Within DFT (PBE), a (11-20)-oriented surface of Ti2N (space group R-3m) (film thickness 7.5 Å) is found to have a calculated bandgap energy of 0.00 eV. Hf3TaC4 (space group P4/mmm) was studied in DFT (PBEsol), where its calculated bandgap energy equals 0.00 eV. Within DFT (PBE), Cu3AgIn4S8 (space group C2) is found to have a calculated bandgap energy of 0.00 eV. Within PW91, a (100)-oriented surface of HfTiGe2Si2 (space group C2) (film thickness 8.8 Å) is found to have a calculated bandgap energy of 0.00 eV. Within optB88-vdW, Mg2SnSiN4 (space group I-4) is found to have a calculated bandgap energy of 2.37 eV. Within HSE06+D3(BJ), an ultrathin sheet of As2Se3 (space group R-3m) (2 ML) is found to have a calculated bandgap energy of 0.85 eV. Measurements on bulk As2Se3 (phase not stated) find an optical gap of 1.78 eV (single crystal, 298 K, photon energy where absorption coefficient is 100 cm-1). Within r²SCAN+rVV10, an ultrathin sheet of Bi2InSbTe3Se3 (space group Cm) (1 ML) is found to have a calculated bandgap energy of 0.96 eV. Within GLLB-SC, WSSe (space group R3m) is found to have a calculated bandgap energy of 1.28 eV. Experiment gives WSSe (R3m) an optical gap of 1.84 eV (film, 1 layer, photoluminescence band centre). An ultrathin sheet of WMoS4 was studied in DFT (LDA), where its calculated bandgap energy equals 1.70 eV. A (11-20)-oriented surface of InAlNSb (space group P3m1) (film thickness 9.7 Å) was studied in DFT (PBE), where its calculated bandgap energy equals 0.00 eV. A (001)-oriented surface of rock-salt KF (film thickness 16.3 Å) was studied in DFT (PBEsol) (remark: doubtful), where its calculated bandgap energy equals 5.97 eV. In experiments on bulk KF (rocksalt, Fm-3m), the band gap is 10.7 eV. Within DFT (LDA), PdNiGe2 (space group Pmc2_1) is found to have a calculated bandgap energy of 0.00 eV.